DFT results

When RbHoCdSe3 (Cmcm) is calculated with r2SCAN+rVV10, the E_f is -1.58 eV atom⁻¹. When In2O3 (#33) is calculated with r2SCAN+rVV10, the computed E_g is 1.53 eV. Experimentally, In2O3 (cubic, Ia-3) has a band gap of 2.8 eV (direct). We ran r2SCAN on the (11-20) surface of TaNi4Be (#160) (non-spin-polarized) and found that its surface energy γ is 2.68 J m⁻². We ran r2SCAN on Cu2NiGe (P-3m1) and found that its mass per unit volume is 9.01 g/cm^3, its formation energy ΔE_cp relative to the most competing phases is 88 meV/atom, its cohesive energy is 4.12 eV atom⁻¹ and its DOS(E_F) is 0.44 per eV per atom. We ran r2SCAN+D4 on LiPt4Te4 (#164) and found that its E_f is -0.44 eV atom⁻¹. When α-ZnP2O6 (C2/c) is calculated with HSE06, the magnetization M is 0.00 Bohr magnetons per atom. We ran HSE06 on Cu2ZnSiTeS3 (#8) and found that its computed E_g is 1.86 eV. When ZnAu2O4 (#12) is calculated with HSEsol, the E_f is -0.49 eV atom⁻¹. When Li4Zn2AlSbS8 (C2) is calculated with r2SCAN+rVV10, the mass per unit volume is 2.87 g/cm^3 and the cohesive energy is 3.62 eV atom⁻¹. When the (10-10) surface of V4SiC3 (#194) is calculated with r2SCAN, the surface energy γ is 1.72 J m⁻². We ran r2SCAN on the (01-1) surface of MnFe4Ga (P-1) and found that its work function is 4.20 eV. When ZrP2 (P4/nmm) is calculated with r2SCAN, the mass per unit volume is 5.02 g/cm^3, the formation energy ΔE_cp relative to the most competing phases is 39 meV/atom, the cohesive energy is 5.20 eV atom⁻¹ and the DOS(E_F) is 0.32 per eV per atom. As measured, ZrP2 (phase not stated) has a density of 5.1 g/cm³ (orthorhombic). We ran r2SCANh on Cu6Cd6Al6GeS17 (#8) and found that its mean atomic volume is 20.7 Å³/atom. When alpha-TeO2 (P41212) is calculated with r2SCAN, the mean atomic volume is 15.1 Å³/atom. As measured, it has a volume of 14.66 Å³/atom (diffraction). When Zn5SnS6 (#12) is calculated with r2SCAN+rVV10, the K_0 is 60 GPa. We ran HSE06 on Ni5Ta4O15 (#147) and found that its computed E_g (direct) is 4.69 eV, its mass per unit volume is 8.11 g/cm^3 and its formation energy ΔE_cp relative to the most competing phases is 26 meV/atom. We ran r2SCAN on the (11-20) surface of Li7NiSn3 (#160) (remark: on (11−20), next to Ni) and found that its TS energy for H2 bond scission calculated with the r2SCAN meta-GGA is -0.43 eV and its r2SCAN energy of H2 fragments coadsorbed on neighboring sites is -0.77 eV. When the (210) surface of TiCuGe (#62) (slab: large) is calculated with RPBE, the E_ads(H) from RPBE is -0.39 eV, the E_ads(N) from RPBE is -0.80 eV and the DFT-RPBE ΔΔE_ads(H − N) is 0.41 eV. When Mn5MoO13 (#147) is calculated with r2SCAN+U+rVV10, the E_f is -1.69 eV atom⁻¹. We ran r2SCAN on TiGeSi10N16 (#6) and found that its K_0 is 234 GPa. We ran HSE06 on LiH2AsO4 (#12) and found that its computed E_g is 4.76 eV. When Be2ZnP6 (#2) is calculated with r2SCAN, the mass per unit volume is 2.90 g/cm^3, the formation energy ΔE_cp relative to the most competing phases is 4 meV/atom and the cohesive energy is 3.65 eV atom⁻¹. We ran r2SCAN+rVV10 on the (001) surface of NdGaCl4 (#141) and found that its surface energy γ is 0.27 J m⁻². We ran HSE06+D3 on 15R-ZnS (#160) and found that its computed E_g is 3.51 eV. Experimentally, ZnS (β, F-43m) has a band gap of 3.6 eV (0 K).